Computed values

Task: estimate the DFT (r2SCAN) result for Sr₂CrGe₂O₈ in P4bm, tetragonal.
Answer: maximum spin magnetic moment on a single atom 2.040 μB

Task: estimate the DFT (PBEsol) result for Mn2SeTe in C222.
Answer: maximum spin magnetic moment on a single atom 3.883 μB

Task: estimate the DFT (r2SCAN) result for Na₆NiO₄ in Cmc2₁, orthorhombic.
Answer: maximum spin magnetic moment on a single atom 1.600 μB

Q: What does PBE+U give for Ca₃Cr₂O₆ in I4/mmm, tetragonal?
A: The maximum spin magnetic moment on a single atom is 2.870 μB.

Task: estimate the DFT (PBE) result for LiCoPO4 in I-4.
Answer: maximum spin magnetic moment on a single atom 2.707 μB
When LiCoPO4 (olivine, Pnma) is measured, the ordered moment is 3.35 μB (for Co).

Q: What does DFT (PBE) give for Na₂H₄NiSe₂O₁₀ in P-1, triclinic (+2% biaxial strain in the (100) plane)?
A: The maximum spin magnetic moment on a single atom is 1.609 μB, the energy relative to the unstrained structure is 1.523 meV atom⁻¹ and the average in-plane normal stress (+ tensile, − compressive) is 1.368 GPa.

Task: estimate the PBEsol+U result for Cd₂MnTe₃ in Cm, monoclinic.
Answer: maximum spin magnetic moment on a single atom 4.487 μB

Task: estimate the PBE+U result for Gd₃LaB₂₄ in P4/mmm, tetragonal.
Answer: maximum spin magnetic moment on a single atom 6.880 μB

Q: What does DFT (r2SCAN) give for MnHg2O3 in Pmmn?
A: The maximum spin magnetic moment on a single atom is 4.390 μB.

Task: estimate the DFT (PBE) result for perovskite KFeF₃ (remark: not the ground state).
Answer: maximum spin magnetic moment on a single atom 3.562 μB
As measured, KFeF3 (Pm-3m) has an ordered moment of 4.4 μB (perovskite, for Fe, neutron diffraction).

Task: estimate the LAK result for o-LiMnO₂ (+1% biaxial strain in the (010) plane).
Answer: maximum spin magnetic moment on a single atom 3.625 μB
As measured, unstrained LiMnO2 (Pmmn) has an ordered moment of 3.69 μB (for Mn, 11 K, neutron powder diffraction).

Q: What does DFT-LDA give for A-Gd₂O₃?
A: The maximum spin magnetic moment on a single atom is 6.877 μB.

Q: What does DFT (PBE) give for FeCl₃ in Pm-3m, cubic (at 2 GPa)?
A: The maximum spin magnetic moment on a single atom is 3.563 μB.
In experiments on FeCl3 (rhombohedral) at ambient pressure, the ordered moment is 4.3 μB (for Fe, neutron diffraction).

Q: What does DFT (r2SCAN) give for YV3B4O12 in R32?
A: The maximum spin magnetic moment on a single atom is 1.890 μB.

Q: What does rev-vdW-DF2 give for MnGeCl6 in R3?
A: The maximum spin magnetic moment on a single atom is 4.369 μB.

Task: estimate the DFT (PBEsol) result for FeCoPtNi in Pmmm, orthorhombic (-0.5% uniaxial strain along [010]).
Answer: maximum spin magnetic moment on a single atom 2.844 μB, energy relative to the unstrained structure 0.187 meV atom⁻¹ and σ (uniaxial, tension positive) -0.880 GPa